| Crystal | Symmetry | Case | observed | Method | Remark | Mean atomic volume [Å³/atom] |
|---|---|---|---|---|---|---|
| CoIrGe₂ | Pmn2₁, no. 31 | - | - | optB88-vdW | - | 15 |
| LaH₂Br | R-3m, no. 166 | pressurized to 1.5 GPa | - | DFT (LDA) | - | 17 |
| NiAs-type BaO | P63/mmc | - | - | rigid-ion Morse (force field) | - | 21 |
| MgAl₂Te₄ | P4/nbm, no. 125 | - | - | DFT-r2SCAN | - | 30 |
| TiAl2 | Cmmm | - | volume 16.09 Å³/atom (diffraction) | AM05 | - | 16 |
| InGaAl2N4 | I-42m | +1.2% biaxial strain in the (001) plane | - | mBEEF | - | 12 |
| Ga₃Al₂BAs₆ | P3m1, no. 156 | - | - | BEEF-vdW | - | 22 |
| strontium pyrovanadate (Sr₂V₂O₇) | C2/m, no. 12 | - | Sr2V2O7 (P41): volume 14.50 Å³/atom (diffraction) | PET-MAD-S 1.6+D3(BJ) (machine-learned potential) | - | 16 |
| YInSc2Ga2N6 | Cm | - | - | DFT-r2SCAN | - | 12 |
| stannite CCdTS | - | pressurized to 3 GPa | - | revPBE0 | - | 21 |
| Nb₄C₂SnS | P-6m2, no. 187 | - | - | DFT-r2SCAN | - | 15 |
| MgSnP₂ | I-42d, no. 122 | - | - | DFT (LDA) | - | 24 |
| BaLuO6Br | P312 | at 6 GPa | - | DFT (LDA) | - | 14 |
| YTlSe₂ | P6₃/mmc, no. 194 | - | - | DFT-PBEsol | - | 28 |
| MgHg₂Se₃ | Cmc2₁, no. 36 | - | - | DFT-PBEsol | - | 28 |
| Cu₂NiIn | P4/mmm, no. 123 | - | - | DFT-r2SCAN | - | 13 |
| Cd2OSe | P3m1 | at 1 GPa | - | DFT (LDA) | - | 21 |
| Rb₂SnAs₂ | Ibam, no. 72 | - | volume 36.15 Å³/atom (diffraction) | DFT-r2SCAN | - | 37 |
| zinc metagermanate (ZnGeO₃) | Amm2, no. 38 | uniaxial strain ∥ [010]: +1.6% | - | DFT-r2SCAN | - | 14 |
| chalcopyrite beryllium silicon nitride | I-42d, no. 122 | ε_biax = +1% in the (110) plane | unstrained BeSiN2 (Pna21): volume 8.36 Å³/atom (diffraction) | DFT-PBEsol | - | 8 |
| 3R-niobium disulphide | - | - | - | GFN1-xTB (tight binding) | doubtful: it relaxed to a cell whose proportions differ from the given one's by over 8% | 16 |
| chalcopyrite zinc tin arsenide | - | - | volume 25.04 Å³/atom (diffraction) | DFT (LDA) | - | 24 |
| Pd₂Tl₃ | P-3m1, no. 164 | ε_biax = -0.8% in the (10-10) plane | - | DFT-r2SCAN | - | 22 |
| orthorhombic tridymite (silicon dioxide) | C222₁, no. 20 | pressurized to 4.5 GPa | SiO2 (C2221) at ambient pressure: volume 15.08 Å³/atom (diffraction) | Vashishta (force field) | - | 12 |